At the PET-MAD-S 1.6+D3(BJ) (machine-learned potential) level, CdTe (under biaxial strain of +2% in the (111) plane) (remark: without LO-TO splitting) shows a highest optical phonon frequency at Γ of 136 1/cm. Measurements on unstrained CdTe (F-43m) find a highest zone-centre phonon of 141 cm⁻¹ (Raman scattering).
At the GGA-PBEsol level, Al₂BaO₆Zr (space group R32, #155) (under 6 GPa) (remark: without LO-TO splitting) shows a highest optical phonon frequency at Γ of 779 1/cm.
According to LAK, AsNb (space group I4₁md, #109) (remark: without LO-TO splitting) has a highest optical phonon frequency at Γ of 261 1/cm. Experiment gives it a highest zone-centre phonon of 275 cm⁻¹ (body-centred tetragonal, non-centrosymmetric (C4v), single crystal, 300 K, Raman spectroscopy).
According to GFN1-xTB (tight binding), Ga₅N₆Sc (space group Cm, #8) (remark: without LO-TO splitting) has a highest optical phonon frequency at Γ of 571 1/cm.
According to r²SCAN, hcp Ir (under biaxial strain of +2% in the (0001) plane) (remark: without LO-TO splitting) has a highest optical phonon frequency at Γ of 198 1/cm.
At the GGA-PBEsol level, CsCl-type MoTa (remark: without LO-TO splitting) shows a highest optical phonon frequency at Γ of 229 1/cm.
According to GGA-PBEsol, CaF2-type Al₂Pt (fixed PtGa₂ cell) (remark: without LO-TO splitting) has a highest optical phonon frequency at Γ of 290 1/cm.
At the MACE-MPA-0 (machine-learned potential) level, Ba2ScTaO6 (space group P4/mmm) (remark: without LO-TO splitting) shows a highest optical phonon frequency at Γ of 732 1/cm.
According to PET-OMat-S (machine-learned potential), Co₃MoRh₃Ti (space group P4mm, #99) (remark: without LO-TO splitting) has a highest optical phonon frequency at Γ of 247 1/cm.
According to GGA-PBEsol, tetragonal BaO₃Ti (ε_biax = +1.5% in the (001) plane, all other strains zero) (remark: without LO-TO splitting) has a highest optical phonon frequency at Γ of 511 1/cm. Experiment gives unstrained BaO3Ti (P4mm) a highest zone-centre phonon of 519 cm⁻¹ (polycrystal, Raman).
At the GGA-PBE level, hexagonal NW (space group P6̄m2, #187) (under biaxial strain of +2% in the (0001) plane) (remark: without LO-TO splitting) shows a highest optical phonon frequency at Γ of 443 1/cm.
At the PET-MAD-S 1.6+D3(BJ) (machine-learned potential) level, AsPN2Br4 (space group Cm) (remark: without LO-TO splitting) shows a highest optical phonon frequency at Γ of 1103 1/cm.